Compound	Space group	System	Method	Result	experiment
BeZnTe2	P3m1	-	DFT (r2SCAN)	a-axis length 4.151 Å; unit-cell parameter c 6.863 Å	-
modified spinel zinc orthosilicate	-	-	DFT (r2SCAN)	a-axis length 5.736 Å; b-axis length 11.50 Å; unit-cell parameter c 8.389 Å	a = 5.74, b = 11.507, c = 8.396 Å (diffraction, on the paper's own axes)
MoSi2-type Ti2Pd	I4/mmm	W substituting for Pd, 11.1% W	DFT (r2SCAN)	a-axis length 3.106 Å; unit-cell parameter c 9.904 Å; mean dopant–neighbour distance over the 8 closest atoms 2.706 Å; relative change in volume per atom -0.061 %	-
A15 triniobium germanide	-	Sn$_\text{Nb}$, site fraction 1/24	DFT (r2SCAN)	a-axis length 5.164 Å; mean dopant–neighbour distance over the 14 closest atoms 3.068 Å; relative change in volume per atom 0.988 %	-
La$_{2}$MnIr$_{3}$Si$_{4}$	C222, orthorhombic	As$_\text{Si}$ (site 3 of 3), site fraction 1/12	DFT (PBEsol)	a-axis length 5.864 Å; b-axis length 5.866 Å; unit-cell parameter c 10.05 Å; mean dopant–neighbour distance over the 5 closest atoms 2.495 Å; relative change in volume per atom 0.402 %	-
Ta$_{7}$Mo	C2/m, monoclinic	Hf$_\text{Ta}$ (next to 8 Ta), site fraction 1/28	DFT (PBEsol)	a-axis length 6.556 Å; b-axis length 13.11 Å; unit-cell parameter c 3.247 Å; mean dopant–neighbour distance over the 8 closest atoms 2.877 Å; relative change in volume per atom 0.537 %	-
Sc5Ni2Sn	Fmmm	Co substituting for Ni, 1 in 8	DFT (r2SCAN)	a-axis length 10.25 Å; b-axis length 10.06 Å; unit-cell parameter c 12.43 Å; mean dopant–neighbour distance over the 9 closest atoms 2.683 Å; relative change in volume per atom -0.025 %	-
HfS3	P21/m	Ir substituting for Hf, 12.5% Ir	r2SCAN+D3(BJ)	a-axis length 5.015 Å; b-axis length 3.625 Å; unit-cell parameter c 9.141 Å; mean dopant–neighbour distance over the 8 closest atoms 2.683 Å; relative change in volume per atom 1.319 %	-
indium(II) sulfide (InS)	Pnnm, orthorhombic	Ir$_\text{S}$, site fraction 1/16	DFT (r2SCAN)	a-axis length 4.405 Å; b-axis length 10.74 Å; unit-cell parameter c 3.952 Å; mean dopant–neighbour distance over the 3 closest atoms 2.669 Å; relative change in volume per atom -5.983 %	-
delafossite AgInO2	R-3m	Ti substituting for In, 1 in 7	DFT (r2SCAN)	a-axis length 3.252 Å; unit-cell parameter c 19.09 Å; mean dopant–neighbour distance over the 6 closest atoms 1.999 Å; relative change in volume per atom -1.221 %	-
LiFeCl4	I-4	Pb substituting for Li, 1 in 5	DFT (r2SCAN)	a-axis length 5.543 Å; unit-cell parameter c 10.75 Å; mean dopant–neighbour distance over the 4 closest atoms 2.783 Å; relative change in volume per atom 4.336 %	-
kesterite CZGeS	-	Ru$_\text{Zn}$, site fraction 1/4	DFT (r2SCAN)	a-axis length 5.289 Å; unit-cell parameter c 10.59 Å; mean dopant–neighbour distance over the 4 closest atoms 2.307 Å; relative change in volume per atom -0.060 %	-